Calculated properties

The (010) surface of ScO2 (C2/m) (5.0 Å film) was studied in DFT-HSE06, where its calculated minimum direct band gap equals 3.729 eV. BiSeBr (P6<sub>3</sub>mc) was studied in MS2, where its calculated minimum direct band gap equals 1.592 eV. When BiSeBr (Pnma) is measured, the smallest direct gap is 1.54 eV (film, room-temperature photoluminescence peak). The (11-20) facet of Cd<sub>3</sub>Mg<sub>2</sub>SeTe<sub>4</sub> (R3m) (thickness t = 4.5 Å) was studied in DFT (LDA), where its calculated minimum direct band gap equals 2.407 eV. Within DFT-HSE06, the (100) surface of MgPbS2 (C2/m) (5.6 Å film) is found to have a calculated minimum direct band gap of 2.932 eV. Within DFT-HSE06, the (11-20) surface of BaTiH4 (R-3m) (5.2 Å film) (remark: doubtful) is found to have a calculated minimum direct band gap of 0.217 eV. The (100) facet of Zn<sub>3</sub>Cd<sub>2</sub>S<sub>3</sub>Se<sub>2</sub> (Imm2) (thickness t = 6.0 Å) was studied in DFT-r2SCAN, where its calculated minimum direct band gap equals 2.123 eV. Within DFT-r2SCAN, NbLuO<sub>4</sub> (C2/m) is found to have a calculated minimum direct band gap of 4.042 eV. Within DFT (LDA), WSSe (Pnnm) is found to have a calculated minimum direct band gap of 1.319 eV. Experimentally, WSSe (alloy, P63/mmc) has an optical gap of 1.77 eV (1 layer, micro-photoluminescence peak). The (100) facet of Ga<sub>2</sub>In<sub>3</sub>As<sub>2</sub>Sb<sub>3</sub> (I-4m2) (thickness t = 8.7 Å) was studied in SOGGA, where its calculated minimum direct band gap equals 0.331 eV. Within DFT-HSE06, the (010) facet of Zn<sub>2</sub>CdTe<sub>3</sub> (Imm2) (thickness t = 19.7 Å) is found to have a calculated minimum direct band gap of 2.109 eV. An atomically thin sheet of Pd<sub>2</sub>SeS<sub>3</sub> (Pc) (number of layers: 3) was studied in HISS, where its calculated minimum direct band gap equals 2.185 eV. Within DFT-HSE06, the (010) facet of ZnSr<sub>2</sub>NAs (P2<sub>1</sub>/m) (thickness t = 6.0 Å) is found to have a calculated minimum direct band gap of 1.300 eV. Within DFT-HSE06, the (11-20) facet of HgScRbBr<sub>6</sub> (P312) (thickness t = 10.6 Å) is found to have a calculated minimum direct band gap of 3.288 eV. An atomically thin sheet of Pt<sub>4</sub>S<sub>2</sub>Se<sub>3</sub>Te<sub>3</sub> (Cm) (1-layer-thick film) was studied in HSE06+D3(BJ), where its calculated minimum direct band gap equals 1.104 eV. The (010) facet of ScY<sub>2</sub>LaO<sub>6</sub> (Cm) (thickness t = 5.6 Å) was studied in DFT-HSE06, where its calculated minimum direct band gap equals 3.822 eV. The (100) facet of ZrHfN<sub>2</sub>O (I4mm) (thickness t = 6.0 Å) was studied in DFT (LDA), where its calculated minimum direct band gap equals 2.379 eV.